DFT results

[r2SCAN+D3(BJ)] FrAgCu2Se2 (C2/m), -1% biaxial strain in the (010) plane: static k value = 6.5
[DFT-PBEsol] rhombohedral Li4AgCl5 (R3m, #160), uniaxially strained by -1% along [1-100]: strain energy = 0.113 meV atom⁻¹, uniaxial normal stress (compression negative) = -0.168 GPa
[DFT-PBEsol] InGa3AsN3 (Pm): V/N = 14.7 Å3/atom
[DFT (r2SCAN)] WCo8 (I4/mmm): density of states within about 0.2 eV of the Fermi energy = 1.035 states/eV per atom, spin polarisation near the Fermi level = -31.56 %, maximum local spin moment = 1.758 μ_B
[hybrid DFT (HSE06)] Heusler MgNi2Sb: minimum optical phonon frequency ω_min at the Γ point (imaginary modes negative) = 107.0 cm⁻¹
[PBEsol+D3] tetragonal LiK2AgO2 (I4/mmm, #139): electron effective mass = 1.16 mₑ
[DFT-PBEsol] monoclinic LaNi2B2 (C2/c, #15): Debye characteristic temperature from elastic data = 382.0 K
[r2SCAN+rVV10] NbWSe2Te2 (P3m1): lattice constant a = 3.496 Å, unit cell dimension c = 13.52 Å, ρ = 8.004 g/cm^3, average nearest-neighbour interatomic distance = 2.634 Å
[MACE-MPA-0 (machine-learned potential)] ScHfN2 (P63/mmc): formation energy = -1.91 eV per atom
[DFT (r2SCAN)] trigonal CaScLi2Ga2 (P-3m1, #164), with the lattice vectors of CaScCu2Ga2: minimum optical phonon frequency ω_min at the Γ point (imaginary modes negative) = 118.5 cm⁻¹
[PET-OMAD-S (machine-learned potential)] orthorhombic ordered CdS0.25Se0.75 (Pmn21, #31), pressure: 6 GPa: V/N = 24.9 Å3/atom
[PET-MAD-S 1.6 (machine-learned potential)] orthorhombic In3BP3Sb (Amm2, #38): V/N = 23.6 Å3/atom
[hybrid DFT (HSE06)] tetragonal Cu2GaAlTe4 (I-42m, #121), with the lattice vectors of Cu2InAlTe4: computed E_g (direct) = 0.925 eV; vs experiment: Cu2GaAlTe4 (alloy, I-42d): band gap = 1.45 eV (nanostructure)
[DFT-PBEsol] cubic Ni3PdC (Pm-3m, #221): minimum optical phonon frequency ω_min at the Γ point (imaginary modes negative) = -96.53 cm⁻¹
[DFT-PBEsol] orthorhombic WAu3 (Pmmm, #47) (remark: without LO-TO splitting): ω_max(Γ) = 166 cm⁻¹
[DD-r2SCANH] triclinic CuBiW2O8 (P1, #1): computed E_g (direct) = 2.539 eV; vs experiment: smallest direct gap = 1.91 eV (powder, UV-visible absorption)